formula; space group; observed; theory; remark; formation energy per atom [eV/atom]
BiNbLi2O6; R3; -; DFT (PBE); -; -1.79
RuV6Ge; Pm-3; -; DFT (PBE); -; -0.29
GaTlSSe; P3m1; -; DFT-LDA; doubtful: it includes the strain energy of another functional's geometry; -0.35
ordered Zr0.5Hf0.5S2; P-4m2; -; DFT (PBEsol); -; -1.39
NiRb2As2; Cmcm; -; DFT (PBE); -; -0.40
ScIn2GaO6; R3; -; DFT (PBE); -; -2.08
La2PN; P4/mmm; -; r2SCAN meta-GGA; -; -1.41
MoTiC2; P4/mmm; -; MACE-MPA-0 (machine-learned potential); -; -0.44
ScYB2S6; R-3; -; revTPSS; -; -1.16
ZnCd2S3; Imm2; -; r2SCAN+rVV10; -; -0.89
Ga3AlS6; Cm; -; DFT (PBE); -; -0.68
willemite-II Si3N4; I-43d; Si3N4 (phase not stated): formation enthalpy -787.8 kJ/mol (298.15 K); DFT (PBE); -; -0.99
Ta4C3Si; P6_3/mmc; -; DFT (PBE); doubtful: it includes the strain energy of another functional's geometry; -0.62
Zr2SnPb3O9; Cmmm; -; MACE-MPA-0 (machine-learned potential); -; -2.20
VTaGe2; R-3m; -; DFT-LDA; "not the ground state; doubtful: it includes the strain energy of another functional's geometry"; 0.08
L12 GaFe3; -; -; revPBE; -; -0.13
Zn4GeSiO8; P3m1; -; DFT (PBEsol); -; -1.76
ordered Sc0.5In0.5N; R-3m; -; rVV10; -; -0.88
zinc-blende BN; -; formation enthalpy -266.9 kJ/mol (powder, 298.15 K, fluorine bomb calorimetry); PET-OMAD-S (machine-learned potential); doubtful: it includes the strain energy of another functional's geometry; -1.39
IrS2; P-3m1; IrS2 (Pnma): formation enthalpy -138 kJ/mol; PBE+D3(BJ); -; -0.40
ZrGa2BaO6; P4/mmm; -; r2SCAN meta-GGA; -; -2.50
Al2Zn3Ge3N8; Pm; -; DFT (PBEsol); doubtful; -0.37
InB7N8; Cmm2; -; MACE-MPA-0 (machine-learned potential); doubtful: it includes the strain energy of another functional's geometry; -0.75
Mn2VBAs; Cmcm; -; DFT (PBE); -; -0.19
HgMnRbCsF6; P4/nmm; -; DFT (PBEsol); -; -2.37
GaBiYN3; P3m1; -; PET-OMAD-S (machine-learned potential); -; -0.37
Ti3V2N5; R-3m; -; DFT (PBEsol); -; -1.66
AgO4I; I-42m; -; PBE+D3(BJ); doubtful; -0.12
La3Cs3Si2Br4; Cc; -; PBE+D3(BJ); doubtful: it includes the strain energy of another functional's geometry; -1.16
ordered W5Ge0.5Si2.5; Fmm2; -; PET-MAD-S 1.6 (machine-learned potential); -; -0.10
SbB5N6; Amm2; -; PET-OMat-S+D3(BJ) (machine-learned potential); -; -0.55
MoWSe2Te2; P2_1/m; -; r2SCAN+rVV10; doubtful: it includes the strain energy of another functional's geometry; -0.36